First-principles data

Calculations on Ba2CaPbZr4O12 (I4/mmm) with SevenNet-l3i5 (machine-learned potential) yield a highest phonon frequency at q = 0 for the cell used in the calculation of 812.0 1/cm. Calculations on the (100) face of orthorhombic V$_3$B$_4$ (Immm) (t$_{film}$ = 5.9 Å) with DFT (PBEsol) yield a calculated electronic band gap of 0.00 eV. Calculations on cubic ordered Zn$_{0.75}$Hg$_{0.25}$S (P-43m) with DFT (PBEsol) yield a formation energy from the elements of -0.64 eV/atom. With rVV10, we obtain for a two-dimensional crystal of monoclinic MoSTe (Cm) (number of layers: 1) (remark: doubtful) an E$_{vac}$ − E$_{CBM}$ of 4.32 eV. Calculations on trigonal tantalum mononitride (P-3m1) (at a (0001) biaxial strain of -1.5%) with DFT (PBEsol) yield a lattice parameter a of 2.849 angstrom and a c-axis length of 5.898 angstrom. Calculations on the (010) face of orthorhombic TaW$_3$Mo (Fmm2) (t$_{film}$ = 9.0 Å) with EAM (force field) yield a surface energy σ of 2.37 J/m^2. Calculations on a neutral Tl vacancy in cubic Ti$_6$AlTlN$_2$ (Fm-3m) (40-atom cell, chemical potentials of the pure elements) with DFT (PBE) yield a defect formation enthalpy ΔH$_f$ of 1.74 eV. With DFT-LDA, we obtain for rhombohedral PbSnSSe (R3m) (remark: without LO-TO splitting) a maximum zone-center phonon frequency (no LO-TO splitting) of 188 1/cm. With DFT-LDA, we obtain for a sheet of CuFeCl4 (C2/m) (2 layers) an average DOS within approximately ±0.2 eV of the Fermi level of 0.566 states/eV per atom, a near-E$_F$ spin polarization of -75.36 % and a maximum site-projected spin moment of 3.566 μ_B. As measured, ZrO2 (phase not stated) has an electron affinity of 2.5 eV. Calculations on the (100) face of rutile-type zirconium oxide (t$_{film}$ = 7.4 Å) with HSE06@PBE yield an E$_{vac}$ − E$_{CBM}$ of 3.21 eV. With HSE06 hybrid DFT, we obtain for the (11-20) face of rhombohedral ordered Cd$_{0.5}$Zn$_{0.5}$Se$_{0.5}$Te$_{0.5}$ (R3m) (t$_{film}$ = 6.4 Å) a calculated minimum direct energy gap of 2.469 eV. With DFT (PBE), we obtain for the (11-20) face of hexagonal TiTaSi$_2$ (P-6m2) (t$_{film}$ = 4.4 Å) a workfunction of 3.20 eV. Calculations on a slab model of the (100) surface of nickel germanide (~8 Å thick, outermost Ge replaced by Si) with DFT (PBE) yield an average DOS within approximately ±0.2 eV of the Fermi level of 0.527 states/eV per atom. Calculations on Sr2CaGa3Ge3H3 (R3) with PW91 yield an average volume per atom of 19.2 Å³/atom. With DFT (PBE), we obtain for the (11-20) face of hexagonal ZrWN$_2$ (P-6m2) (t$_{film}$ = 7.3 Å) a workfunction of 2.92 eV. Calculations on Sb substituting for Te in CoNiTe2 (P-3m1) (8.33% Sb) with DFT (PBE) yield an average DOS within approximately ±0.4 eV of the Fermi level of 0.801 states/eV per atom. With PBE+D3(BJ), we obtain for the (010) face of orthorhombic ordered Sn$_{0.5}$Ge$_{0.5}$O$_2$ (Cmmm) (t$_{film}$ = 6.6 Å) an E$_{vac}$ − E$_{CBM}$ of 6.41 eV. Calculations on a neutral La vacancy in tetragonal LaIrGe$_3$ (I4mm) (25-atom cell, chemical potentials of the pure elements) with RPBE (remark: doubtful: it includes the strain energy of another functional's geometry) yield a defect formation enthalpy ΔH$_f$ of 3.75 eV. With PET-OMat-S (machine-learned potential), we obtain for tetragonal Ta$_2$VC$_3$ (I4/mmm) an incompressibility of 304 GPa. In experiments on Ga1.5Al0.5O3 (alloy, monoclinic beta, C2/m), the band gap is 5.15 eV (film, XPS energy loss onset). With HSE06@PBE, we obtain for a neutral O vacancy (site 2 of 6) in monoclinic ordered Ga$_{1.5}$Al$_{0.5}$O$_3$ (Cm) (30 atoms per supercell) a calculated largest E$_g$ near the Fermi energy of 3.993 eV and a calculated energy separation between the highest filled and lowest empty states of 3.993 eV. Calculations on the (010) surface of LiB2C4 (Amm2) (3.9 Å film) with DFT (PBEsol) yield a surface energy σ of 3.75 J/m^2. Calculations on a neutral Se-on-Sn antisite in SnPt2Se6 (R-3) (36-atom cell, from the pure elements) with optB88-vdW (remark: doubtful: it includes the strain energy of another functional's geometry) yield a defect formation enthalpy ΔH$_f$ of 1.41 eV. Calculations on a substitutional Si atom (site 1 of 2) in R8 germanium (R-3) (1 of 32 replaced) with PET-OMat-S (machine-learned potential) yield a ΔE$_{sub}$ of 0.29 eV. As measured, SiO2 (phase not stated) has an electron affinity of 0.9 eV. Calculations on the (001) face of low cristobalite (silicon dioxide) (t$_{film}$ = 8.7 Å) with DFT (PBE) yield an E$_{vac}$ − E$_{CBM}$ of 4.50 eV. With PW91, we obtain for neutral interstitial Li in tetragonal lithium zinc thiophosphate (I-4) (35-atom cell, chemical potentials of the pure elements) (remark: doubtful: it includes the strain energy of another functional's geometry) a defect formation enthalpy ΔH$_f$ of -0.19 eV. Calculations on Cl at the C position in rhombohedral Zr$_2$CN (R-3m) (1 of 8 replaced) with r2SCAN meta-GGA yield a lattice parameter a of 3.317 angstrom, a c-axis length of 32.44 angstrom, a doped-site bond distance d$_{avg}$, averaged over the 6 nearest neighbours of 2.540 angstrom and a volumetric strain based on volume per atom of 2.257 %. With r2SCAN meta-GGA, we obtain for trigonal GeSSe (P-3m1) an average DOS within approximately ±0.4 eV of the Fermi level of 0.148 states/eV per atom. With PBE+D3(BJ), we obtain for a two-dimensional crystal of rhombohedral nickel(II) telluride (R-3m) (3-layer slab) an average nearest-neighbor distance of 2.480 angstrom, a distance between the outermost atomic planes of 16.70 angstrom and an average spacing between adjacent layers of 6.493 angstrom. Calculations on Cd2SeTe (P3m1) with r²SCAN+D3(BJ) yield a calculated minimum direct energy gap of 0.751 eV. In experiments on HfO2 (amorphous), the band gap is 5.7 eV (electron energy loss spectroscopy). With PBE+D3(BJ), we obtain for trigonal hafnium dioxide (P-3m1) a calculated largest E$_g$ near the Fermi energy of 4.555 eV and a calculated energy separation between the highest filled and lowest empty states of 4.555 eV. Calculations on the (100) face of orthorhombic TiPtSi$_2$ (Pmn2$_1$) (t$_{film}$ = 8.0 Å) with DFT-LDA (remark: doubtful: it includes the strain energy of another functional's geometry) yield a surface energy σ of 1.42 J/m^2. With PBE0, we obtain for a neutral Se vacancy (site 3 of 3) in trigonal ordered W$_{0.5}$Mo$_{0.5}$S$_{0.5}$Se$_{1.5}$ (P3m1) (24 atoms per supercell) a calculated largest E$_g$ near the Fermi energy of 1.175 eV and a calculated energy separation between the highest filled and lowest empty states of 1.175 eV.